{"formula": "Mo3InSe3", "sg": "P63/m", "case": "-3% uniaxial strain along [11-20]", "xc": "DFT-PBE", "volume [Å3/atom]": 22.7}
{"formula": "NbO6Pb2Zr", "sg": "P4/mmm", "case": "under 9 GPa", "xc": "LAK", "D(EF) [states/eV per atom]": 0.395}
{"formula": "CGa4", "sg": "P-43m", "case": "under 8 GPa", "xc": "DFT (LDA)", "electronic density of states near the Fermi level (within about 0.2 eV) [states/eV per atom]": 0.298}
{"formula": "marcasite-type ruthenium diarsenide", "xc": "GW (G0W0@PBEsol)", "calculated electronic band gap [eV]": 0.75, "experiment": "band gap = 0.69 eV (powder, temperature-dependent resistivity)"}
{"formula": "HfMgSi", "sg": "P63/mmc", "xc": "MACE-MPA-0 (machine-learned potential)", "remark": "without LO-TO splitting", "maximum zone-center phonon frequency (no LO-TO splitting) [cm^-1]": 401}
{"formula": "PdTe2 (palladium ditelluride)", "case": "two-dimensional crystal", "xc": "LDA+SOC", "remark": "doubtful", "mh* (harmonic average over directions) [m_0]": 1.042}
{"formula": "F2STa", "sg": "P4/mmm", "case": "ε_biax = +1% in the (001) plane", "xc": "DFT-PBEsol", "(001) out-of-plane strain [%]": -0.117}
{"formula": "HfGeO4 (hafnium germanate)", "sg": "I-4m2", "xc": "HSE06@PBE", "calculated electronic band gap [eV]": 4.94}
{"formula": "ordered Cd0.5Hg0.5Te", "sg": "R3m", "xc": "PET-MAD-S 1.6 (machine-learned potential)", "structural energy difference relative to the P-6m2 form [meV/atom]": -143.7}
{"formula": "B1 chromium mononitride", "xc": "DFT-PBEsol", "remark": "not the ground state", "electronic density of states near the Fermi level (within about 0.2 eV) [states/eV per atom]": 1.162, "Fermi velocity averaged over the Fermi surface [10⁵ m/s]": 2.500, "spin polarization P close to the Fermi level [%]": 55.76, "largest local magnetic moment (spin contribution) [Bohr magnetons]": 1.834, "experiment": "ordered moment = 2.4 μB (for Cr, in the orthorhombic phase below the Néel point, by neutron diffraction)"}
{"formula": "GeHfO8Si2", "sg": "I-4", "xc": "SevenNet-0 (machine-learned potential)", "formation energy per atom [eV atom⁻¹]": -2.48}
{"formula": "CaSn2Ti2", "sg": "P4/nmm", "xc": "DFT (LDA)", "largest local magnetic moment (spin contribution) [Bohr magnetons]": 0.420}
{"formula": "Cu3Os", "sg": "P4/mmm", "case": "in the unit cell of FeCu3", "xc": "DFT-PBE", "electronic density of states near the Fermi level (within about 0.2 eV) [states/eV per atom]": 0.715, "Fermi velocity averaged over the Fermi surface [10⁵ m/s]": 5.005}
{"formula": "ordered AlP0.375As0.625", "sg": "Cm", "case": "Cm chemical order, 54% hetero-pairs", "xc": "PET-MAD-S 1.6 (machine-learned potential)", "volume [Å3/atom]": 22.0}
{"formula": "AlN8Sc6Y", "sg": "Pm", "xc": "SevenNet-l3i5 (machine-learned potential)", "formation energy per atom [eV atom⁻¹]": -1.75}
{"formula": "ordered ZnBr1.5I0.5", "sg": "P-6m2", "xc": "PET-MAD-S 1.6 (machine-learned potential)", "remark": "without LO-TO splitting", "maximum zone-center phonon frequency (no LO-TO splitting) [cm^-1]": 182}
{"formula": "BGaP2", "sg": "P-4m2", "case": "Pmm2 chemical order, 33% hetero-pairs", "xc": "DFT-PBE", "unit-cell parameter a [angstrom]": 3.509, "c-axis lattice parameter [angstrom]": 10.33, "mass density [g/cc]": 3.720, "average distance from each atom to its closest neighbor [angstrom]": 2.149}
{"formula": "Ag7InSe4", "sg": "C2/m", "xc": "r2SCAN+rVV10", "remark": "doubtful: it includes the strain energy of another functional's geometry", "formation energy per atom [eV atom⁻¹]": -0.05}
{"formula": "ZrTa3Si8", "sg": "Amm2", "xc": "DFT (r2SCAN)", "volume [Å3/atom]": 15.3}
{"formula": "Heusler MnNi2Si", "xc": "DFT-PBE", "electronic density of states near the Fermi level (within about 0.2 eV) [states/eV per atom]": 0.675, "Fermi velocity averaged over the Fermi surface [10⁵ m/s]": 3.942, "spin polarization P close to the Fermi level [%]": -30.17, "largest local magnetic moment (spin contribution) [Bohr magnetons]": 3.137}
{"formula": "MgO3Zn2", "sg": "Pmm2", "xc": "DFT-PBE", "volume [Å3/atom]": 12.3}
{"formula": "Hg2SSe", "sg": "R3m", "xc": "DFT-PBEsol", "remark": "doubtful", "formation energy per atom [eV atom⁻¹]": -0.18}
{"formula": "ordered Hf0.75Zr0.25O2", "sg": "Amm2", "case": "+1% [001] uniaxial strain", "xc": "HSE06@PBE", "calculated electronic band gap [eV]": 6.41}
{"formula": "Bi2Se3", "case": "sheet", "xc": "PBE+D3(BJ)", "EA [eV]": 4.99}
{"formula": "Sr2AlNbO6 (strontium aluminum niobate)", "sg": "P4/mmm", "xc": "MACE-MPA-0 (machine-learned potential)", "incompressibility [GPa]": 158}
{"formula": "ordered PdSe1.5S0.5", "sg": "P21", "xc": "TPSS", "remark": "doubtful: it includes the strain energy of another functional's geometry", "formation energy per atom [eV atom⁻¹]": -0.20}
{"formula": "RhTe (rhodium monotelluride)", "sg": "F-43m", "xc": "WC+SOC", "electronic density of states near the Fermi level (within about 0.2 eV) [states/eV per atom]": 0.884, "Fermi velocity averaged over the Fermi surface [10⁵ m/s]": 6.483}
{"formula": "As2OSi2", "sg": "Cmc21", "xc": "DFT-PBEsol", "formation energy per atom [eV atom⁻¹]": -0.69}
{"formula": "GeOS", "sg": "P4/nmm", "xc": "r2SCAN+rVV10", "calculated electronic band gap [eV]": 0.00}
{"formula": "AuAlTeSe", "sg": "Pmm2", "case": "at 2 GPa", "xc": "PBE+D3(BJ)", "longest Te–neighbour distance in the first coordination sphere [angstrom]": 2.777, "volume change [%]": -4.903}
{"formula": "O6Si2Zr", "sg": "C2", "case": "-1% [100] uniaxial strain", "xc": "GLLB-SC", "electron band mass [m_0]": 0.62}
{"formula": "Nb4VC5", "sg": "R-3m", "case": "at 6 GPa", "xc": "DFT (r2SCAN)", "electronic density of states near the Fermi level (within about 0.2 eV) [states/eV per atom]": 0.409}